{"compound": "ordered In0.8Al0.2P0.6As0.4", "space_group": "#160", "method": "PET-MAD-S 1.6 (machine-learned potential)", "enthalpy of formation [eV/atom]": -0.4}
{"compound": "Sb3Al2P3As2", "space_group": "Imm2", "method": "HSE", "enthalpy of formation [eV/atom]": 0.0}
{"compound": "LiIn2SbTe2", "space_group": "#119", "system": "(110)-plane biaxial strain: -1.5%", "method": "r²SCAN", "wavenumber of the lowest-lying optical phonon at the Brillouin zone centre (negative if imaginary) [cm-1]": 38.49}
{"compound": "HfReSi", "space_group": "#189", "system": "cell parameters taken from TaReSi", "method": "TPSS", "DOS within ~0.2 eV of E_F [states/eV per atom]": 0.255}
{"compound": "Zn2SiO4 phase II", "system": "under an applied pressure of 9 GPa", "method": "r²SCAN", "ε(0)": 11, "experiment": "Zn2SiO4 (willemite, R-3) at ambient pressure: static permittivity 6.6 (ceramic, millimetre-wave frequency)"}
{"compound": "MgHfPtZn", "space_group": "#216", "system": "(001)-plane biaxial strain: +1.5%", "method": "GGA-PBEsol", "wavenumber of the lowest-lying optical phonon at the Brillouin zone centre (negative if imaginary) [cm-1]": 93.99}
{"compound": "InHCl", "space_group": "#139", "method": "AFQMC", "cohesive energy [eV/atom]": 2.750}
{"compound": "Mg2YSi2", "space_group": "#123", "method": "mBEEF", "DOS within ~0.2 eV of E_F [states/eV per atom]": 0.285}
{"compound": "Y2GaSi2", "space_group": "P4/mbm", "method": "PET-OMat-S (machine-learned potential)", "remark": "without LO-TO splitting", "highest optical phonon frequency at Γ [cm-1]": 407}
{"compound": "titanite-type CaGe2O5", "space_group": "#15", "system": "-3% axial strain in the [010] direction", "method": "r²SCAN+D3(BJ)", "remark": "without LO-TO splitting", "highest optical phonon frequency at Γ [cm-1]": 898}
{"compound": "wolframite-type MgWO4", "method": "GGA-PBEsol", "cell volume per atom [Å3/atom]": 11, "experiment": "volume 10.98 Å³/atom (diffraction)"}
{"compound": "W2Co3Al", "space_group": "#65", "system": "(001)-plane biaxial strain: -3.6%", "method": "PET-OMat-S (machine-learned potential)", "cell volume per atom [Å3/atom]": 12}
{"compound": "Ca2LaNbO6", "space_group": "#146", "system": "(0001)-plane biaxial strain: -2%", "method": "MACE-MPA-0 (machine-learned potential)", "cell volume per atom [Å3/atom]": 15}
{"compound": "ordered Mg0.25Zn0.75Se0.5Te0.5", "space_group": "#6", "method": "PET-OMat-S (machine-learned potential)", "wavenumber of the lowest-lying optical phonon at the Brillouin zone centre (negative if imaginary) [cm-1]": 37.97}
{"compound": "Ba2SnF8", "space_group": "#12", "method": "r²SCAN", "CBM effective mass [m_0]": 0.75}
{"compound": "RbO2Cl", "space_group": "#63", "method": "r²SCAN", "wavenumber of the lowest-lying optical phonon at the Brillouin zone centre (negative if imaginary) [cm-1]": 26.25, "mean high-frequency relative permittivity": 2.453, "static refractive index n(0) averaged over directions": 1.566}
{"compound": "AgZnInSe3", "space_group": "#1", "method": "PET-OMAD-S (machine-learned potential)", "frequency of the highest optical mode at Γ in the computed cell [cm-1]": 226.8}
{"compound": "zinc-blende ZnSe", "space_group": "F-43m", "system": "+3% uniaxial strain along [110]", "method": "r²SCAN", "ρ [g/cm^3]": 5.215, "mean nearest-neighbour (NN) spacing [Å]": 2.455, "shortest Zn–neighbor distance in the first coordination shell [Å]": 2.455, "distance from Zn to its farthest first-shell neighbor [Å]": 2.472, "strain averaged over the two transverse directions [%]": -0.899, "experiment": "unstrained ZnSe (cubic, F-43m): density 5.26 g/cm³"}
{"compound": "Ti3MoSi2", "space_group": "#164", "system": "cell parameters taken from Ti3MoAl2", "method": "HSE", "DOS within ~0.2 eV of E_F [states/eV per atom]": 0.559}
{"compound": "Zr4GaC2S", "space_group": "#187", "method": "GGA-PBEsol", "remark": "without LO-TO splitting", "highest optical phonon frequency at Γ [cm-1]": 581}
{"compound": "kesterite-type Cu2ZnSnS4", "method": "GW (G0W0 from r²SCAN)", "calculated energy band gap [eV]": 0.9}
{"compound": "NbAs", "space_group": "#109", "system": "(110)-plane biaxial strain: -2%", "method": "HISS", "elastic strain energy [meV/atom]": 20.17, "average in-plane stress (tensile positive) [GPa]": -9.874}
{"compound": "NiGaP", "space_group": "#216", "system": "cell parameters taken from NiAlP", "method": "MS2", "DOS within ~0.2 eV of E_F [states/eV per atom]": 0.268, "mean Fermi speed [10⁵ m/s]": 5.859, "largest atomic spin magnetic moment [Bohr magnetons]": 0.000}
{"compound": "VSe", "space_group": "P63/mmc", "method": "GGA-PBEsol", "remark": "not the ground state", "total magnetic moment per atom [Bohr magnetons per atom]": 1.0}
{"compound": "MgZr2N", "space_group": "#160", "method": "GGA-PBEsol", "Debye temperature Θ_D from the average sound velocity [K]": 402.6}
{"compound": "ordered Cs2ZnSn0.5Si0.5", "space_group": "#38", "method": "LDA", "frequency of the highest optical mode at Γ in the computed cell [cm-1]": 346.3}
{"compound": "BaAg2SiSe4", "space_group": "I-42m", "system": "+1% biaxial strain in the (001) plane", "method": "GGA-PBEsol", "elastic strain energy [meV/atom]": 1.353, "average in-plane stress (tensile positive) [GPa]": 0.865}
{"compound": "Pb4SnTe5", "space_group": "#166", "method": "r²SCAN+rVV10", "enthalpy of formation [eV/atom]": -0.5}
{"compound": "ZnMoN2", "space_group": "P63/mmc", "system": "-0.75% biaxial strain in the (10-10) plane", "method": "PET-MAD-S 1.6+D3(BJ) (machine-learned potential)", "wavenumber of the lowest-lying optical phonon at the Brillouin zone centre (negative if imaginary) [cm-1]": 81.27}
{"compound": "CuF3", "space_group": "#12", "method": "rVV10", "cell volume per atom [Å3/atom]": 13}
{"compound": "ordered Hf0.75Zr0.25O2", "space_group": "#115", "system": "(100)-plane biaxial strain: -2.25%", "method": "TM", "cell volume per atom [Å3/atom]": 11}
{"compound": "BaWF6", "space_group": "#225", "method": "GGA-PBEsol", "wavenumber of the lowest-lying optical phonon at the Brillouin zone centre (negative if imaginary) [cm-1]": 32.06}